First-principles data

At the r2SCAN+D3(BJ)-ATM level, Mg2Hf2SbAs (space group Cmcm) (-0.5% biaxial strain in the (001) plane) shows a density of states within about 0.4 eV of the Fermi energy of 0.399 states/eV per atom, an elastic strain energy of 0.699 meV/atom and a mean in-plane stress σ∥ (positive = tensile) of -1.078 GPa.

According to GGA-PBEsol, LuZnPO (space group R-3m) has a bulk modulus K of 114 GPa.

According to GGA-PBEsol, Mg2ZrTiO6 (space group R3) (+1% biaxial strain in the (11-20) plane) has a 50th-percentile optical transition energy of 7.016 eV, an elastic strain energy of 1.749 meV/atom and a mean in-plane stress σ∥ (positive = tensile) of 2.839 GPa.

According to HSE06, CuZnAs (space group P63mc) (remark: doubtful) has a calculated direct band gap of 0.259 eV.

At the GGA-PBEsol level, L12 Fe3Pt (spins 120° order) (remark: doubtful) shows a density of states within about 0.2 eV of the Fermi energy of 2.485 states/eV per atom and an energy relative to the FM-initialized state of 154.6 meV per Fe atom.

According to r²SCAN, Pb7SSe5Te (space group R3m) has an average volume per atom of 29.8 Å^3/atom.

At the PET-OMat-S (machine-learned potential) level, CdSn4Se5 (space group R-3m) shows an elastic tensor component C44 of 18.40 GPa, a VRH Poisson's ratio of 0.358, a vL (polycrystal) of 3.393 km/s, an aggregate shear-wave velocity VS of 1.594 km/s and a Debye characteristic temperature from elastic data of 178.0 K.

At the r²SCAN level, Hf3Mn2Pd (space group P4/mmm) (+1% biaxial strain in the (110) plane) shows a unit-cell parameter a of 3.191 angstrom, a length of lattice vector c of 9.695 angstrom, a ρ_calc of 12.64 g/cm^3, a mean nearest-neighbor separation of 2.707 angstrom, a smallest first-neighbour distance of hafnium of 2.652 angstrom and a maximum distance from Hf to its first-shell neighbors of 3.191 angstrom.

At the rVV10 level, Cu3Au-type PtCu3 shows a density of states within about 0.2 eV of the Fermi energy of 0.470 states/eV per atom.

At the GGA-PBEsol level, InAl2N2P (space group P3m1) shows an enthalpy of formation of -0.48 eV/atom.

At the SevenNet-0 (machine-learned potential) level, Cr2Rh3Cu (space group P4/mmm) shows an average volume per atom of 13.2 Å^3/atom.

According to GGA-PBEsol, Gd2Pd6In (space group P-3m1) (-1.5% uniaxial strain along [0001]) has a net magnetic moment μ of 1.57 μB per atom.

According to PET-OMat-S (machine-learned potential), IrCu3Al6 (space group P3m1) has an average volume per atom of 15.2 Å^3/atom.

At the r2SCAN+rVV10+SOC level, Y2RuZnC (space group P4/mmm) (remark: doubtful: it includes the strain energy of another functional's geometry) shows an enthalpy of formation of -0.49 eV/atom.

At the HSE06 level, NaGeSb (space group P63mc) shows a calculated direct band gap of 0.871 eV.

At the PBEsol+SOC level, CoPd (space group Pmma) (+3% biaxial strain in the (001) plane) shows a net magnetic moment μ of 1.12 μB per atom. Experiment gives unstrained CoPd (alloy, Fm-3m) a saturation moment per atom of 1.165 μB (magnetic induction).